Calculations on MgV2O6 (magnesium vanadium oxide) (space group C2/m) (ε_biax = +0.8% in the (001) plane) with PET-MAD-S 1.6+D3(BJ) (machine-learned potential) yield a volume of 13 Å³/atom. When unstrained MgV2O6 (C2/m) is measured, the volume is 11.28 Å³/atom (diffraction).
Calculations on the Mg-Sc-Ir-Pb compound MgScIrPb (space group F-43m) with PET-OMat-S (machine-learned potential) yield a volume of 19 Å³/atom.
Calculations on the Hf-Mo-Ga compound HfMoGa (space group P4/nmm) with r2SCAN meta-GGA yield a volume of 17 Å³/atom.
With MACE-MPA-0+D3(BJ) (machine-learned potential), we obtain for ZnBiI (zinc bismuth iodide) (space group Cmcm) (+0.8% axial strain in the [001] direction) a volume of 34 Å³/atom.
With PBEsol+D3(BJ), we obtain for Li2KI3 (space group P-4m2) (at 4 GPa) a volume of 28 Å³/atom.
With optB88-vdW, we obtain for CrB-type YGe (space group Cmcm) a volume of 23 Å³/atom.
With PET-OMat-S (machine-learned potential), we obtain for B1 SrO (under 4 GPa pressure) a volume of 17 Å³/atom. Experimentally, SrO (Fm-3m) at ambient pressure has a volume of 17.18 Å³/atom (diffraction).
Calculations on Ag2TlGaO4 (silver thallium gallium oxide) (space group P-3m1) with MACE-MPA-0 (machine-learned potential) yield a volume of 15 Å³/atom.
With DFT (PBEsol), we obtain for B19 WIr (space group Pmma) (ε_biax = -0.8% in the (001) plane) a volume of 15 Å³/atom. In the lab, unstrained WIr (Pmma) shows a volume of 14.78 Å³/atom (diffraction).
With r²SCAN+SOC, we obtain for the Mg-Au-Sn compound Mg2AuSn (space group P4/mmm) a volume of 20 Å³/atom.
With r2SCAN meta-GGA, we obtain for SnGeSi4 (space group P3m1) a volume of 23 Å³/atom.
Calculations on Nb2CrCu (space group Fm-3m) with r²SCAN-L yield a volume of 15 Å³/atom.
With r2SCAN meta-GGA, we obtain for HfZr2VN4 (hafnium zirconium vanadium nitride) (space group Pmmm) a volume of 11 Å³/atom.
With r2SCAN meta-GGA, we obtain for SrPtSb (space group P63/mmc) a volume of 27 Å³/atom.
With DFT (PBEsol), we obtain for the W-Ni compound W2Ni (space group I4/mcm) a volume of 14 Å³/atom.
Calculations on ordered Ba0.5Sr0.5CuAs (space group P-3m1) with optB88-vdW yield a volume of 24 Å³/atom.
Calculations on ordered In0.75Ga0.25P0.5Sb0.5 (space group Cm) with DFT (PBEsol) yield a volume of 28 Å³/atom.
With PET-OMat-S (machine-learned potential), we obtain for magnesite (MgCO3) (space group R-3c) a volume of 10 Å³/atom. Experiment gives it a volume of 9.32 Å³/atom (diffraction).
With rev-vdW-DF2, we obtain for HfSe2 (hafnium selenide) (space group R-3m) a volume of 26 Å³/atom.
Calculations on Sn2Ge2S2TeSe (space group Pm) with r²SCAN+rVV10 yield a volume of 25 Å³/atom.
With PET-OMat-S (machine-learned potential), we obtain for ordered Mg0.5Zn0.5O (space group I-42d) a volume of 12 Å³/atom.
With vdW-DF-cx, we obtain for CaCdO2 (calcium cadmium oxide) (space group P4/mmm) a volume of 13 Å³/atom.
With r²SCAN+D3(BJ)+SOC, we obtain for BeCdSSe (space group Pmc2_1) a volume of 20 Å³/atom.
Calculations on the La-In compound La3In2 (space group Immm) (ε_biax = -1.2% in the (010) plane) with DFT (PBEsol) yield a volume of 30 Å³/atom.